First-principles data

According to PET-OMat-S (machine-learned potential), Cs2NaFeBr6 (#225) (remark: not the ground state) has a frequency of the lowest Γ-point optical mode (negative values denote imaginary frequencies) of 21.02 cm⁻¹.
According to DFT-r2SCAN, ZnCdSn2O6 (#146) has a formation enthalpy of -1.70 eV per atom.
At the DFT-PBEsol level, Cd6SnSiNF (#216) (lattice parameters set to Ca6SnSiNF values) shows a calculated band gap Eg of 0.00 eV.
At the QSGW level, Cl (Cmce) shows a calculated band gap Eg of 6.47 eV.
According to rev-vdW-DF2, V2MoSe6 (#187) (under uniaxial strain of -1% in the [11-20] direction) has an atomic volume of 20.6 Å³ per atom.
According to DFT-r2SCAN, CaH2 (P4/nmm) has an atomic volume of 12.1 Å³ per atom. Experiment gives CaH2 (Pnma) a volume of 12.23 Å³/atom (293 K, diffraction).
According to r2SCAN+rVV10, RaNiCl6 (#166) has a calculated band gap Eg of 0.15 eV.
According to DFT-PBEsol, Ni2AuCuIn2 (#187) (remark: without LO-TO splitting) has an ω_max(Γ) of 221 cm⁻¹.
At the WC level, PtS (P42/mmc) (+0.75% biaxial strain in the (001) plane) shows a frequency of the lowest Γ-point optical mode (negative values denote imaginary frequencies) of 105.2 cm⁻¹.
According to DFT-PBEsol, Ag4InBi (#216) (remark: doubtful) has a Voigt–Reuss–Hill shear modulus of 18.81 GPa, a VRH-averaged elastic modulus E of 52.64 GPa, an elastic stiffness constant C11 of 104.9 GPa, an elastic stiffness constant C44 of 23.74 GPa, a νH of 0.399 and a polycrystalline P-wave velocity of 3.288 km/s.
At the B1WC level, SnAs4Se7 (#164) (uniaxially strained by +2.4% along [11-20], zero transverse strain) shows a calculated band gap Eg of 0.63 eV.
At the DFT-HSE06 level, MgZrPd2 (#194) shows a formation enthalpy of -0.77 eV per atom.
According to MACE-MPA-0 (machine-learned potential), VNbC2 (#187) (at a pressure of 5 GPa) (remark: doubtful: it relaxed to a cell whose proportions differ from the given one's by over 8%) has an atomic volume of 10.0 Å³ per atom.
At the DFT-r2SCAN level, HfZrS3 (#12) (under uniaxial strain of +2.4% in the [100] direction) shows an atomic volume of 20.3 Å³ per atom.
At the LC-ωPBE level, Al2O3 (alumina) (#194) shows an atomic volume of 9.0 Å³ per atom. Measurements on Al2O3 (R-3c) find a volume of 8.49 Å³/atom (diffraction).
According to DFT-r2SCAN, RbNaZnS2 (#15) has a directional harmonic mean hole mass ⟨1/mh*⟩⁻¹ of 0.996 m0.
According to rVV10, C46H26Br6N8O12 (#2) (at a pressure of 1.5 GPa) has a frequency of the lowest Γ-point optical mode (negative values denote imaginary frequencies) of 10.82 cm⁻¹.
According to PBEsol+SOC, Co2NiIrAl4 (#25) has a density of states N(E) averaged over approximately EF ± 0.2 eV of 0.524 states/eV per atom, a highest spin magnetic moment among all atomic sites of 0.362 Bohr magnetons and a largest magnitude of the atomic orbital moment μL of 0.020 Bohr magnetons.
According to DFT-PBEsol, Mg4ZnTe5 (R3m) has a frequency of the lowest Γ-point optical mode (negative values denote imaginary frequencies) of 24.94 cm⁻¹, a mean high-frequency relative permittivity of 6.259 and a n_avg (long-wavelength limit, mean over directions) of 2.502.
At the DFT-PBEsol level, Nb5B6 (Cmmm) (+1% biaxial strain in the (001) plane, other dimensions held) shows a density of states N(E) averaged over approximately EF ± 0.4 eV of 0.289 states/eV per atom, a strain energy of 4.362 meV per atom and an avg. in-plane stress (+ = tension) of 6.655 GPa.
According to DFT-r2SCAN, a 2D slab of AgF (silver fluoride) (under an in-plane biaxial strain of -1%) has an average distance from each atom to its closest neighbor of 2.365 angstrom, a vertical distance between the top and bottom atoms of 2.986 angstrom, a minimum first-shell distance around Ag of 2.365 angstrom and a maximum first-shell Ag–neighbour separation r_max of 2.365 angstrom.
According to EAM (force field), Co3Ni3Cu (Cm) (remark: without LO-TO splitting) has an ω_max(Γ) of 307 cm⁻¹.
According to PET-OMat-S (machine-learned potential), CoS2O7 (#2) has a frequency of the lowest Γ-point optical mode (negative values denote imaginary frequencies) of 58.80 cm⁻¹.
According to DFT-r2SCAN, W2Ru5 (#166) has a density of states N(E) averaged over approximately EF ± 0.2 eV of 1.075 states/eV per atom.